{"formula": "omega-tantalum metal", "sg": "P6/mmm", "xc": "PBEsol", "density of states within about 0.2 eV of the Fermi level [states/eV per atom]": 1.036, "mean Fermi velocity [10⁵ m/s]": 4.617}
{"formula": "MgMoO₃", "sg": "Cmcm", "xc": "revPBE", "density of states within about 0.2 eV of the Fermi level [states/eV per atom]": 0.598}
{"formula": "N₂NbTi", "sg": "P4/mmm", "case": "+0.5% [001] uniaxial strain", "xc": "r²SCAN", "density of states within about 0.2 eV of the Fermi level [states/eV per atom]": 0.424, "mean Fermi velocity [10⁵ m/s]": 8.516}
{"formula": "MnO₃Sb", "sg": "R3m", "xc": "revTPSS", "density of states within about 0.2 eV of the Fermi level [states/eV per atom]": 0.138, "spin polarisation near the Fermi level [%]": 100, "largest spin moment on one atom [μB]": 3.663}
{"formula": "AsEuFe₂P", "sg": "I4mm", "xc": "PBE", "remark": "doubtful", "density of states within about 0.2 eV of the Fermi level [states/eV per atom]": 0.871, "spin polarisation near the Fermi level [%]": 40.60}
{"formula": "PtSe₂Te₂V", "sg": "P2/m", "xc": "r2SCAN+rVV10", "density of states within about 0.2 eV of the Fermi level [states/eV per atom]": 0.398, "spin polarisation near the Fermi level [%]": 37.64, "largest spin moment on one atom [μB]": 1.753}
{"formula": "Sc2La", "sg": "Fd-3m", "xc": "AM05", "density of states within about 0.2 eV of the Fermi level [states/eV per atom]": 3.512}
{"formula": "Pt₃Si₄Ti", "sg": "Pm", "case": "+3% biaxial (001) strain at constant perpendicular cell length", "xc": "PBEsol", "density of states within about 0.2 eV of the Fermi level [states/eV per atom]": 0.577}
{"formula": "La₂NiSiTe₆", "sg": "P4/mmm", "xc": "WC", "density of states within about 0.2 eV of the Fermi level [states/eV per atom]": 0.560}
{"formula": "GeNi₃Pd₃Si₂", "sg": "P6̄", "case": "at 4 GPa", "xc": "LDA", "density of states within about 0.2 eV of the Fermi level [states/eV per atom]": 0.242}
{"formula": "dititanium nitride", "sg": "P3̄m1", "case": "lattice fixed to that of Ti₂O", "xc": "MS2", "density of states within about 0.2 eV of the Fermi level [states/eV per atom]": 0.954, "mean Fermi velocity [10⁵ m/s]": 2.298}
{"formula": "tetragonal SRO", "sg": "I4/mcm", "experiment": "SrRuO3 (Pnma): ordered moment = 1.4 μB (for Ru, neutron powder diffraction)", "xc": "PBEsol", "density of states within about 0.2 eV of the Fermi level [states/eV per atom]": 0.988, "largest spin moment on one atom [μB]": 0.000}
{"formula": "CHfN₄Zr₄", "sg": "R3̄m", "case": "biaxial ε∥ = +1%, (112̄0) plane", "xc": "LDA", "density of states within about 0.2 eV of the Fermi level [states/eV per atom]": 0.303, "energy relative to the unstrained cell [meV/atom]": 3.799, "mean in-plane stress, positive in tension [GPa]": 5.323}
{"formula": "CoSi₂TaZr", "sg": "I4̄m2", "case": "biaxial ε∥ = -2%, (001) plane", "xc": "PBE", "density of states within about 0.2 eV of the Fermi level [states/eV per atom]": 0.702, "spin polarisation near the Fermi level [%]": 4.64, "largest spin moment on one atom [μB]": 1.114, "energy relative to the unstrained cell [meV/atom]": 10.80, "mean in-plane stress, positive in tension [GPa]": -5.406}
{"formula": "Co₂Ir", "sg": "I4/mmm", "case": "lattice fixed to that of Co₂Cu", "xc": "PBE", "remark": "doubtful", "density of states within about 0.2 eV of the Fermi level [states/eV per atom]": 1.337}
{"formula": "CsCl-type LuMg", "xc": "LDA", "density of states within about 0.2 eV of the Fermi level [states/eV per atom]": 1.165, "mean Fermi velocity [10⁵ m/s]": 3.498, "Drude plasma energy (mean over directions) [eV]": 4.592, "resistivity times mean free path, ρλ (mean over directions) [10⁻¹⁶ Ω m²]": 10.26}
{"formula": "LuIn3", "sg": "Pm-3m", "xc": "revPBE", "remark": "doubtful", "density of states within about 0.2 eV of the Fermi level [states/eV per atom]": 0.452, "mean Fermi velocity [10⁵ m/s]": 7.767}
{"formula": "B₄Fe₃Ni", "sg": "Imm2", "xc": "r²SCAN", "density of states within about 0.2 eV of the Fermi level [states/eV per atom]": 0.456, "spin polarisation near the Fermi level [%]": -0.44, "largest spin moment on one atom [μB]": 2.096}
{"formula": "copper thiophosphate", "sg": "Pm", "case": "biaxial ε∥ = -0.8%, (001) plane", "xc": "rVV10", "density of states within about 0.2 eV of the Fermi level [states/eV per atom]": 0.394}
{"formula": "CHf₂N", "sg": "Pmmn", "xc": "optB88-vdW", "density of states within about 0.2 eV of the Fermi level [states/eV per atom]": 0.194}
{"formula": "HgNi₆Sn", "sg": "R3̄m", "xc": "LDA", "remark": "doubtful", "density of states within about 0.2 eV of the Fermi level [states/eV per atom]": 0.823}
{"formula": "FeB-type zirconium monosilicide", "case": "biaxial ε∥ = -0.8%, (001) plane", "xc": "PBEsol", "density of states within about 0.2 eV of the Fermi level [states/eV per atom]": 0.261, "energy relative to the unstrained cell [meV/atom]": 2.356, "mean in-plane stress, positive in tension [GPa]": -2.697}
{"formula": "half-Heusler NiMnSb", "sg": "F-43m", "experiment": "ordered moment = 3.85 μB (for Mn, XMCD sum rules)", "xc": "PBEsol+SOC", "density of states within about 0.2 eV of the Fermi level [states/eV per atom]": 0.241, "mean Fermi velocity [10⁵ m/s]": 8.137, "largest spin moment on one atom [μB]": 3.559}
{"formula": "Zr2Ti2CoPt", "sg": "C2/m", "case": "+2% biaxial strain in the (100) plane, other dimensions held", "xc": "PBEsol", "density of states within about 0.2 eV of the Fermi level [states/eV per atom]": 0.963, "energy relative to the unstrained cell [meV/atom]": 13.22, "mean in-plane stress, positive in tension [GPa]": 6.444}